Crystal; Symmetry; System; Functional; Result; experiment
NaPd₂H₂; R3̄m, No. 166; -; DFT-r2SCAN; net magnetic moment 0.00 μB/atom; -
CuNiF₅; C2, No. 5; -; r2SCAN+U; formation energy -1.92 eV/atom; -
NaCuS; P4/nmm, No. 129; compare: mixture; DFT (LDA); "volume in LDA 15.56 Å³ per atom; formation energy in LDA -0.688 eV per atom"; -
SrNiO₂; Cmcm, No. 63; -; r2SCAN+rVV10; volume 13.6 Å³/atom; volume = 14.34 Å³/atom (diffraction)
Mn₂B; P6̄2m, No. 189; -; DFT-r2SCAN; formation energy -0.21 eV/atom; Mn2B (tetragonal, I4/mcm): formation enthalpy = -91.6 kJ/mol (298 K)
LiSc(CO₃)₂; R3̄, No. 148; -; DFT-HSE06; volume 10.0 Å³/atom; -
MoMn; Pm3̄m, No. 221; -; DFT-r2SCAN; volume 14.2 Å³/atom; -
Be(OH)₂; P3₁, No. 144; element: O; r2SCAN, initial state alone; "mean initial-state estimate of the O 1s binding energy 526.30 eV; range of the initial-state estimates of O 1s over the sites 0.39 eV"; -
chalcopyrite AgInS₂; -; -; DFT-HSE06; "calculated least direct gap 1.52 eV; density 4.80 g/cm³; energy above competing phases -63 meV/atom"; band gap = 1.9 eV (chalcopyrite, 298 K, low-temperature form), density = 5 g/cm³ (chalcopyrite, X-ray)
TbRh₂Pd₂Cd₃; Pn3̄m, No. 224; -; DFT-r2SCAN; formation energy -0.52 eV/atom; -
KTlBr4; I41/a; -; DFT-PBE; "density 3.95 g/cm³; energy above competing phases 12 meV/atom; cohesive energy 2.34 eV/atom"; -
Cr₅GaSi₂; I4/mcm, No. 140; -; DFT-r2SCAN; "density 6.16 g/cm³; energy above competing phases 47 meV/atom; cohesive energy 3.83 eV/atom; states at Fermi level 0.64 per eV per atom"; -
alpha-NaAlO2; R-3m; -; DFT-r2SCAN; "shear modulus 107.2 GPa; Young's modulus 260 GPa"; -
TiPdSi; Pnma, No. 62; -; DFT-r2SCAN; volume 14.7 Å³/atom; -
Li₂Mg₂Mn₃As₄; I4̄2m, No. 121; -; DFT-r2SCAN; net magnetic moment 0.00 μB/atom; -
CaCrN₂; R3̄m, No. 166; -; r2SCAN+rVV10; formation energy -0.94 eV/atom; -